We ran DFT-PBE on SnSi4C5 (P3m1, No. 156) and found that its mean atomic volume is 11.6 Å^3/atom.
When CaFeGa9 (P63/mmc, No. 194) is calculated with DFT-PBE, the E_f is -0.19 eV atom⁻¹.
When CSiO4 (F-43m, No. 216) is calculated with PBE+rVV10L, the Hill-averaged shear modulus G_H is 68.94 GPa, the Young's modulus (Voigt–Reuss–Hill average) is 183.3 GPa, the C11 is 234.3 GPa, the C12 is 152.2 GPa and the C44 is 97.57 GPa.
We ran r2SCAN+D3(BJ) on Ga2AlN3 (P63mc, No. 186) and found that its computed smallest valence-to-conduction band gap at the same k-point is 2.987 eV. When Ga2AlN3 (alloy, P63mc) is measured, the band gap is 4.09 eV (film, photoluminescence peak).
We ran DFT (LDA) on InGaSe2 (R3m, No. 160) (under uniaxial strain of +1.5% in the [1-100] direction) and found that its lowest zone-center optical phonon frequency (negative if imaginary) is 46.80 cm^-1.
We ran DFT (LDA) on ZrTiO4 (Pc) (-3.6% biaxial strain in the (010) plane) and found that its mean atomic volume is 10.2 Å^3/atom.
We ran SevenNet-0 (machine-learned potential) on GeSi3O8 (C2/m, No. 12) (biaxially strained by -1.6% in the (001) plane) (remark: without LO-TO splitting) and found that its highest-frequency Γ mode without LO–TO splitting is 930 cm^-1.
We ran DFT-PBE on Pb2SeTe (R3m, No. 160) (lattice parameters set to Hg2SeTe values) and found that its computed smallest valence-to-conduction band gap at the same k-point is 0.525 eV. As measured, unstrained PbSe0.5Te0.5 (alloy, Fm-3m) has a band gap of 0.3 eV (300 K, optical gap).
When TaNbN2 (P-6, No. 174) is calculated with PET-OMat-S (machine-learned potential), the mean atomic volume is 11.7 Å^3/atom.
We ran DFT-r2SCAN on RuNiSi2 (P4/mmm, No. 123) (under an applied pressure of 3 GPa) and found that its mean atomic volume is 11.5 Å^3/atom.
When InB7N8 (P-6m2, No. 187) is calculated with DFT (LDA) (remark: doubtful), the density of states within about 0.4 eV of the Fermi energy is 0.062 states/eV per atom.
When Y2SSe2 (P-6m2, No. 187) (biaxially strained by +2% in the (0001) plane, cell otherwise fixed) is calculated with DFT-PBEsol, the strain energy is 11.41 meV per atom and the mean in-plane stress σ_∥ (positive = tensile) is 3.086 GPa.